Simulation summary

Task: estimate the GGA-PBE result for ordered Ga0.75Al0.25N(11-20) surface in P3m1 (8.0 Å film).
Answer: ionisation energy 5.73 eV

Q: What does DFT-LDA give for AlAs2B3P2(010) surface in Cm (3.4 Å film)?
A: The ionisation energy is 5.60 eV.

Q: What does r2SCAN+rVV10 give for a sheet of BN in P-6m2 (4 layers) (remark: doubtful)?
A: The ionisation energy is 6.10 eV.

As measured, GaS (P63/mmc) has an ionisation energy of 6.5 eV (ultraviolet photoemission in ultrahigh vacuum).
Task: estimate the PBEsol+D3 result for a free-standing 2D crystal of β-GaS (4 layers).
Answer: ionisation energy 5.68 eV

Task: estimate the HSE06@PBE result for a free-standing 2D crystal of HfSSe in P3m1 (3 layers) (remark: doubtful).
Answer: ionisation energy 6.08 eV

Q: What does GGA-PBEsol give for Be3CdS3Se(11-20) surface in R3m (5.4 Å film)?
A: The ionisation energy is 5.86 eV.

Task: estimate the r2SCAN meta-GGA result for a free-standing 2D crystal of PtS2 in P-3m1 (1 layer).
Answer: ionisation energy 6.66 eV

In experiments on Bi2Te3 (R-3m), the ionisation energy is 5.3 eV (photoemission threshold).
Q: What does rev-vdW-DF2 give for a free-standing 2D crystal of rhombohedral Bi2Te3 (2 layers)?
A: The ionisation energy is 5.24 eV.

Task: estimate the GGA-PBE result for the (001) surface of Rb5H4Cl in I4/mmm (12.4 Å film).
Answer: ionisation energy 3.62 eV

In the lab, HgSe (F-43m) shows an ionisation energy of 5.8 eV (photoelectric threshold).
Task: estimate the GGA-PBE result for the (10-10) surface of HgSe in P3221 (4.9 Å film).
Answer: ionisation energy 5.27 eV

Q: What does HSE06@PBE give for the neutral S vacancy (next to 4 Bi and 2 Sb) in a sheet of Bi3S3SbTe3 (20-atom cell) (remark: doubtful)?
A: The ionisation energy is 5.14 eV.

Task: estimate the r2SCAN+rVV10 result for ordered In0.2Al0.8P0.6As0.4(11-20) surface in R3m (4.0 Å film).
Answer: ionisation energy 6.02 eV